Calculated properties

Ga4AlN5(100) slab (I-4), 7.1 Å film / DFT (PBE) (remark: doubtful: the gap is so narrow that the bands may be crossed or inverted) / calculated smallest direct gap 0.131 eV; vs experimental value: Al0.2Ga0.8N (alloy, P63mc): optical gap 3.88 eV (film, 298 K, n-type, on sapphire, transmission cut-off near 320 nm, optical transmission)
Ca2SeTe(11-20) slab (R3m), 4.7 Å film / HSE06@PBE / calculated smallest direct gap 3.398 eV
Al2Si2O7 (C2/c) / optB88-vdW / calculated smallest direct gap 5.300 eV
KI, thin (001)-oriented layer, about 10 Å thick, with Rb for the outermost K / r2SCAN+D4 / calculated smallest direct gap 4.716 eV
Sc3In2AlN6 (C2/m), (100) surface, 9.5 Å film / DFT (PBEsol) / calculated smallest direct gap 0.464 eV
BiSbSe2Te (C2/m), nanosheet, 2 layers / PBE0@PBE / calculated smallest direct gap 1.426 eV; vs experimental value: bulk BiSbSe2Te (alloy, R-3m): band gap 0.16 eV (300 K, onset of infrared transmittance)
Li2SbNbO6 (Amm2), (010) surface, 10.0 Å film / PW91 / calculated smallest direct gap 1.246 eV
zinc-blende InP (F-43m), (110) surface, 6.3 Å film / HSEsol / calculated smallest direct gap 1.767 eV; vs experimental value: bulk InP (zincblende, F-43m): band gap 1.42 eV
In3P2Sb(010) slab (Imm2), 6.4 Å film / hybrid DFT (HSE06) / calculated smallest direct gap 1.230 eV
wurtzite AlAs(10-10) slab (P63mc), 3.5 Å film / HSE06@PBE / calculated smallest direct gap 3.290 eV; vs experimental value: bulk AlAs (zincblende, F-43m): smallest direct gap 3.02 eV (300 K)
CsCl-type CsI(110) slab (Pm-3m), 12.7 Å film / PBE+D3(BJ) / calculated smallest direct gap 3.504 eV; vs experimental value: bulk CsI (Pm-3m): band gap 6.0 eV
CuInSSe(11-20) slab (P3m1), 6.0 Å film / WC / calculated smallest direct gap 0.516 eV; vs experimental value: bulk CuInSSe (alloy, I-42d): band gap 1.2 eV
SnGeS2Se2 (Pm), sheet, 1 layer / rev-vdW-DF2 / calculated smallest direct gap 0.425 eV
GeBi2Te4 (R-3m) / DFT (PBEsol) / calculated smallest direct gap 0.469 eV; vs experimental value: band gap 0.23 eV
Ga2TeSe (P3m1) / HSE06@PBE / calculated smallest direct gap 0.922 eV; vs experimental value: GaTe0.5Se0.5 (alloy, monoclinic, C2/m): band gap 1.8 eV (nanostructure, photoluminescence)
NaSnN (P63mc), (11-20) surface, 5.0 Å film / HSE06@PBE / calculated smallest direct gap 1.523 eV